Ba2FePtO6 (Fm-3m), +0.8% biaxial strain in the (110) plane by DFT-r2SCAN => density of states within about 0.2 eV of the Fermi level 0.339 states/eV per atom, spin polarisation near the Fermi level -92.56 %, largest spin moment on one atom 3.961 μB, energy relative to the unstrained cell 1.349 meV/atom, mean in-plane stress, positive in tension 2.346 GPa
RbCuF6 (R-3) by DFT-PBEsol => shear modulus (Hill average) 4.69 GPa, Young's modulus (Hill average) 12.67 GPa, elastic constant C11 21.83 GPa, elastic constant C12 9.59 GPa, elastic constant C13 7.28 GPa, elastic constant C33 37.24 GPa
CuO$_{2}$ (R$\bar{3}$m) by LDA (VWN) => density of states within about 0.2 eV of the Fermi level 0.908 states/eV per atom, mean Fermi velocity 2.247 10⁵ m/s
SrHfSe$_{3}$ (Amm2) by DFT-HSE06 => volume 28.3 Å³ per atom
CdCuTiSe4 (I-4) by DFT-r2SCAN => volume 26.1 Å³ per atom
C$_{14}$H$_{4}$S$_{12}$ (P$\bar{1}$), -1% equibiaxial strain in (001) by rVV10 => mean electron mass 2.51 electron masses
NaHTe (P4/nmm) by DFT (LDA) => calculated smallest direct gap 1.692 eV
Cu$_{3}$Co$_{2}$PtNi$_{2}$ (Fmmm) by DFT-r2SCAN => bulk modulus 193 GPa
BaSrScSbO6 (R3) by DFT-r2SCAN (remark: doubtful) => hole mass (harmonic mean over directions) 1.434 m_e
HfTe$_{2}$ (P6$_{3}$mc), -0.8% equibiaxial strain in (0001) by r2SCAN+D3(BJ) => calculated band gap 0.00 eV
MnNi2Li (Fm-3m) by DFT-r2SCAN => elastic constant C44 85.88 GPa, largest spin moment on one atom 3.426 μB, Poisson's ratio (Hill average) 0.289, longitudinal speed of sound in a polycrystal 5.426 km/s, transverse speed of sound in a polycrystal 2.954 km/s, elastic Debye temperature 434.9 K
BiSbSeTe2 (R3m) by HSE06+D3(BJ) => calculated band gap 0.43 eV
C2N2Te (Cmce), at 3 GPa by HSE06+D3 => calculated smallest direct gap 3.986 eV, hole mass (harmonic mean over directions) 0.970 m_e
wurtzite ZnTe (P63mc), -0.8% biaxial strain in the (10-10) plane by DD-r2SCANH => calculated smallest direct gap 2.429 eV [experimental value: ZnTe (P63mc): band gap = 2.3 eV (nanostructure, micro-photoluminescence of single nanowires at room temperature)]
Mg$_{4}$SSe$_{3}$ (Amm2), +3.6% equibiaxial strain in (001) by DFT (LDA) => calculated band gap 2.19 eV
Cd2TiO4 (P4322), on the lattice of Zn2TiO4 by DFT-r2SCAN => mean electron mass 0.85 electron masses